First-principles data

BaLaPd$_{2}$P$_{2}$ in No. 12 by DFT (PBEsol) → calculated bandgap energy 0.0 eV
YAgS$_{2}$ in No. 10 by DFT (PBEsol) → calculated bandgap energy 1.7 eV
cubic AlN in No. 216, biaxial ε$_{∥}$ = +1%, (001) plane by evGW0@r2SCAN → calculated bandgap energy 5.1 eV; vs measured: unstrained AlN (zincblende, F-43m): band gap = 5.4 eV (0 K)
GaTaO$_{4}$ in No. 12 by DD-PBE0 → calculated bandgap energy 6.6 eV; vs measured: GaTaO4 (P2/c): band gap = 4.61 eV (powder, diffuse reflectance)
SrMgZnN$_{2}$ in No. 107 by hybrid DFT (HSE06) → calculated bandgap energy 0.9 eV
BeCd$_{2}$O$_{3}$ in No. 44 by hybrid DFT (HSE06) → calculated bandgap energy 1.9 eV
TaIr$_{3}$Al$_{2}$ in No. 123 by hybrid DFT (HSE06) → calculated bandgap energy 0.0 eV
PbGeO4 in Pnc2 by N12-SX → calculated bandgap energy 1.8 eV
ZrSSe in P3m1 by DFT-LDA → calculated bandgap energy 0.2 eV; vs measured: ZrSSe (P-3m1): band gap = 1.46 eV (single crystal, n-type, approximate)
Mg$_{3}$Cu$_{2}$Tl in No. 123 by DFT (r2SCAN) → calculated bandgap energy 0.0 eV
Ti$_{5}$NbCN$_{5}$ in No. 156 by hybrid DFT (HSE06) → calculated bandgap energy 0.0 eV
RbSnH2 in C2 by DFT-LDA → calculated bandgap energy 1.7 eV